{"formula": "forsterite (magnesium orthosilicate)", "sg": "Pnma", "experiment": "volume 10.33 Å³/atom (298 K, diffraction)", "xc": "PET-OMat-S (machine-learned potential)", "atomic volume [Å3/atom]": 10.7}
{"formula": "Ta2O5", "sg": "Cm", "experiment": "Ta2O5 (Pmmm): volume 12.73 Å³/atom (diffraction)", "xc": "PBEsol", "atomic volume [Å3/atom]": 12.8}
{"formula": "SrVP2", "sg": "Cmce", "xc": "r2SCAN", "atomic volume [Å3/atom]": 23.6}
{"formula": "Nb2S5", "sg": "I4/mmm", "case": "2 GPa", "xc": "PBEsol", "atomic volume [Å3/atom]": 32.3}
{"formula": "scandium niobate (ScNbO4)", "sg": "P-4m2", "xc": "PBE", "atomic volume [Å3/atom]": 10.8}
{"formula": "La2RuAlO6", "sg": "P4/mmm", "xc": "PBEsol", "atomic volume [Å3/atom]": 11.4}
{"formula": "InGaSe2", "sg": "P-6m2", "xc": "LDA", "atomic volume [Å3/atom]": 25.6}
{"formula": "tantalum diarsenide (TaAs2)", "sg": "P6222", "xc": "RPBE", "atomic volume [Å3/atom]": 17.3}
{"formula": "SmZnSi", "sg": "P4/nmm", "case": "-1.5% uniaxial strain along [100]", "xc": "PBE", "atomic volume [Å3/atom]": 20.9}
{"formula": "vanadium nitride (VN)", "sg": "F-43m", "experiment": "VN (Fm-3m): volume 8.77 Å³/atom (diffraction)", "xc": "PBE", "atomic volume [Å3/atom]": 11.0}
{"formula": "Au4In3Sn", "sg": "Pmm2", "case": "-1.2% uniaxial strain parallel to [001]", "xc": "CHGNet 0.3.0 (machine-learned potential)", "remark": "doubtful: it relaxed to a cell whose proportions differ from the given one's by over 8%", "atomic volume [Å3/atom]": 22.3}
{"formula": "LaLuGa2O6", "sg": "P4/mmm", "xc": "PBEsol", "atomic volume [Å3/atom]": 11.3}
{"formula": "Mg2SSe", "sg": "P-4m2", "case": "+0.8% uniaxial strain parallel to [001]", "xc": "PBE+D3(BJ)", "atomic volume [Å3/atom]": 24.0}
{"formula": "Al2GaP2As", "sg": "Imm2", "xc": "PBE", "atomic volume [Å3/atom]": 21.7}
{"formula": "Ga2PCl", "sg": "P3m1", "xc": "rev-vdW-DF2", "atomic volume [Å3/atom]": 26.9}
{"formula": "HfSi4C5", "sg": "R3m", "xc": "PET-OMat-S (machine-learned potential)", "atomic volume [Å3/atom]": 11.6}
{"formula": "Cs2Ba2Cl3Br3", "sg": "Pmm2", "xc": "PBEsol", "atomic volume [Å3/atom]": 43.9}
{"formula": "BaCaHf2O6", "sg": "P4/mmm", "case": "3 GPa", "xc": "PBEsol", "atomic volume [Å3/atom]": 13.7}
{"formula": "Bi3SbTe6", "sg": "Cm", "case": "-1% equibiaxial strain in (100)", "xc": "PBE+D3(BJ)", "atomic volume [Å3/atom]": 32.8}
{"formula": "ScGaAl2N4", "sg": "P4mm", "case": "-2% uniaxial strain parallel to [100]", "xc": "PBEsol", "atomic volume [Å3/atom]": 9.4}
{"formula": "ZrV2SSe5", "sg": "P3m1", "case": "-1.2% equibiaxial strain in (0001)", "xc": "PBE+D3(BJ)", "atomic volume [Å3/atom]": 19.9}
{"formula": "TaWCN", "sg": "Pmm2", "xc": "PBE", "atomic volume [Å3/atom]": 10.8}
{"formula": "PdTe2", "sg": "P-3m1", "experiment": "volume 23.90 Å³/atom (113 K, diffraction)", "xc": "rev-vdW-DF2", "atomic volume [Å3/atom]": 24.7}
{"formula": "TaReS2Te2", "sg": "P-6m2", "xc": "PBE+D3(BJ)", "atomic volume [Å3/atom]": 20.0}
{"formula": "Hf2N2Se", "sg": "P-3m1", "xc": "PBEsol", "atomic volume [Å3/atom]": 14.6}
{"formula": "CdBiO2Cl", "sg": "Cmcm", "experiment": "CdBiO2Cl (P21/m): volume 18.65 Å³/atom (293 K, diffraction)", "xc": "PET-MAD-S 1.6 (machine-learned potential)", "atomic volume [Å3/atom]": 18.3}
{"formula": "La6ZnInC2", "sg": "P4/mmm", "xc": "PBE", "atomic volume [Å3/atom]": 28.7}
{"formula": "HfNbC2", "sg": "R-3m", "xc": "PBEsol", "atomic volume [Å3/atom]": 11.5}
{"formula": "Ba3AlAs3", "sg": "Cmce", "case": "+4.5% equibiaxial strain in (001)", "experiment": "unstrained Ba3AlAs3 (Cmce): volume 32.33 Å³/atom (200 K, diffraction)", "xc": "PET-OMAD-S+D3(BJ) (machine-learned potential)", "atomic volume [Å3/atom]": 32.6}
{"formula": "rock-salt barium sulfide", "experiment": "volume 32.58 Å³/atom (diffraction)", "xc": "PBE+D3(BJ)", "atomic volume [Å3/atom]": 33.0}
{"formula": "Mg2GeSiN4", "sg": "I-4", "xc": "PET-OMAD-S (machine-learned potential)", "atomic volume [Å3/atom]": 11.2}
{"formula": "D022 titanium trialuminide", "sg": "I4/mmm", "xc": "vdW-DF-cx", "atomic volume [Å3/atom]": 15.8}